Crystal	Space group	Functional	E_f [eV atom⁻¹]	observed
AlSiCN	Pmc21, no. 26	r2SCAN meta-GGA	-0.77	-
Tm3RhO6	R-3	r2SCAN meta-GGA	-3.24	-
Ag6ZnAl	P-6m2, no. 187	r2SCAN meta-GGA	-0.02	-
CoSi2	I4/mcm, no. 140	r2SCAN meta-GGA	-0.20	CoSi2 (Fm-3m): formation enthalpy -102.9 kJ/mol
Sc2Ni3Ga5	Cmc21, no. 36	r2SCAN meta-GGA	-0.58	-
tetragonal BaO2	-	r2SCANh	-2.08	formation enthalpy -634.2 kJ/mol (298 K, Kubaschewski thermochemical tables)
BaGe7P12	R-3	r2SCAN meta-GGA	-0.22	-
Ca4Se3Cl2	R-3m	r2SCAN+rVV10	-2.48	-
Bi2Cu4O5	Pnna, no. 52	r2SCAN meta-GGA	-0.81	-
full-Heusler Li2TlBi	-	r2SCAN meta-GGA	-0.42	-
PrPt3In2	Pnma	r2SCAN meta-GGA	-0.88	-
Sc2Mn3Ir	C2/m, no. 12	r2SCAN meta-GGA	-0.47	-